Formula, Space group, Method, Result, observed
HgTi2N2Cl4, "P2_1/c, No. 14", r2SCAN+rVV10, calculated minimum direct energy gap 0.87 eV, -
Ag2HgS2, "P2_1/c, No. 14", hybrid DFT (HSE06), calculated minimum direct energy gap 1.68 eV, -
Rb2Mn(SO4)F3, "P2_1/c, No. 14", r2SCAN+U+rVV10, calculated minimum direct energy gap 2.03 eV, -
SrFeO4, I41/amd, r2SCANh, calculated minimum direct energy gap 2.81 eV; density 3.78 g/cm3, -
Bi2ScO4Cl, "P4/mmm, No. 123", r2SCAN+rVV10, calculated minimum direct energy gap 2.22 eV, -
SrMgSe2, R-3m, r2SCANh, calculated minimum direct energy gap 3.57 eV; density 4.44 g/cm3; formation energy with respect to competing phases 65 meV/atom, -
ScF3, "P6/mmm, No. 191", hybrid DFT (HSE06), calculated minimum direct energy gap 9.16 eV, -
LaGaOSe2, "Pca2_1, No. 29", hybrid DFT (HSE06), calculated minimum direct energy gap 2.61 eV, -
Zn2Ga3F13, "R-3m, No. 166", DFT (PBE), calculated minimum direct energy gap 4.98 eV, -
CN4S3, "P1, No. 1", r2SCAN+D4, calculated minimum direct energy gap 1.99 eV, -
NbOCl2, "P2/c, No. 13", hybrid DFT (HSE06), calculated minimum direct energy gap 1.96 eV, -
ZnAl2O4 spinel, Fd-3m, DFT (r2SCAN), calculated minimum direct energy gap 4.77 eV, -
Yb3ZrF10, Cmcm, PBE0, calculated minimum direct energy gap 3.01 eV; density 7.21 g/cm3; formation energy with respect to competing phases 39 meV/atom, -
K2NbH6, "P-62m, No. 189", DFT (r2SCAN), calculated minimum direct energy gap 0.65 eV, -
RbNa2VO4, "Pmn2_1, No. 31", hybrid DFT (HSE06), calculated minimum direct energy gap 5.75 eV, -
Ca2Zn2HfN4, "C2/m, No. 12", hybrid DFT (HSE06), calculated minimum direct energy gap 2.49 eV, -
HgZnF4, "I4_1/a, No. 88", hybrid DFT (HSE06), calculated minimum direct energy gap 4.19 eV, -
ZrCrH8, "I-4, No. 82", hybrid DFT (HSE06), calculated minimum direct energy gap 2.60 eV, -
Hg2GeTe4, "I-4, No. 82", hybrid DFT (HSE06), calculated minimum direct energy gap 0.79 eV; calculated band gap with SOC 0.49 eV, "band gap = 0.4 eV (polycrystal, Goldsmid-Sharp estimate from the measured Seebeck maximum)"
CaMn2Sb2, "I4/mmm, No. 139", r2SCAN+rVV10, calculated minimum direct energy gap 0.69 eV, -
AuGaBr4, "C222_1, No. 20", hybrid DFT (HSE06), calculated minimum direct energy gap 4.22 eV, -
Mg3ZnS4, "Pmn2_1, No. 31", r2SCANh, calculated minimum direct energy gap 4.38 eV; density 2.53 g/cm3; formation energy with respect to competing phases 26 meV/atom, -
BaBi2O6, "P-31m, No. 162", hybrid DFT (HSE06), calculated minimum direct energy gap 2.65 eV, optical gap = 2.6 eV (diffuse reflectance)
LiLaTe2, "R-3m, No. 166", hybrid DFT (HSE06), calculated minimum direct energy gap 2.62 eV, -